Calculated properties

HSE06 predicts that the rubidium strontium neptunium oxide Rb4SrNp3O12 (space group Im-3m) has a calculated band gap of 3.54 eV.
r2SCAN+rVV10 predicts that RbCdRuBr6 (space group C2) has a calculated band gap of 0.58 eV.
r²SCAN gives the cerium nickel tin hydride CeNiSnH (space group Pnma) a calculated band gap of 0.00 eV.
HSE06 gives Zr3PS3 (space group I4132) a calculated band gap of 0.24 eV.
r2SCAN+rVV10 gives CsGeBrF2 (space group P21/m) a calculated band gap of 3.98 eV.
HSE06 gives C9H8N2O7 (space group Fdd2) a calculated band gap of 5.98 eV.
r²SCAN gives the Ti-Ir-Zn compound TiIr2Zn (space group P4/mmm) a calculated band gap of 0.00 eV.
r²SCAN predicts that Ti3WAl (space group C2/m) has a calculated band gap of 0.00 eV.
HSE06 gives cubic Ba2BiTaO6 (space group Fm-3m) a calculated band gap of 3.72 eV. In experiments on Ba2BiTaO6 (R-3), the band gap is 3.2 eV (film, 40 nm, optical absorption).
r²SCAN predicts that Ho3NSe3 (space group C2/c) (remark: 4f levels left out) has a calculated band gap of 1.92 eV.
r2SCAN+U gives MgFeVP4O14 (space group P1) a calculated band gap of 1.13 eV.
r2SCAN+rVV10 predicts that the francium manganese sulfide Fr2MnS2 (space group Ibam) has a calculated band gap of 2.22 eV.
HSE06 predicts that the holmium zinc phosphide HoZn3P3 (space group P63/mmc) (remark: 4f levels left out) has a calculated band gap of 0.79 eV.
r²SCAN predicts that C14 Laves phase Tc2Dy (remark: 4f levels left out) has a calculated band gap of 0.00 eV.
HSE06 predicts that CmSCl (space group P21/c) has a calculated band gap of 3.69 eV.
HSE06 gives SnGeS3 (space group P21/c) a calculated band gap of 2.17 eV. When it is measured, the band gap is 2.23 eV.
HSE06 gives Lu2SeS2 (space group Immm) a calculated band gap of 2.59 eV.
HSE06 gives VRhSi (space group Pnma) a calculated band gap of 0.00 eV.
HSE06 gives the protactinium tin bromide PaSnBr6 (space group C2/m) a calculated band gap of 3.10 eV.
r²SCAN predicts that the Y-Sc-Hf compound YSc2Hf (space group R3m) has a calculated band gap of 0.00 eV.
HSE06 gives Sr(PF6)2 (space group P-4m2) a calculated band gap of 10.21 eV.
HSE06 predicts that Al2AsP (space group P-4m2) has a calculated band gap of 1.91 eV.
r²SCAN predicts that the praseodymium ruthenium boride PrRu2B2 (space group Fddd) (remark: 4f levels left out) has a calculated band gap of 0.00 eV.
HSE06 gives TcTl2I2Br4 (space group C2/m) a calculated band gap of 2.00 eV.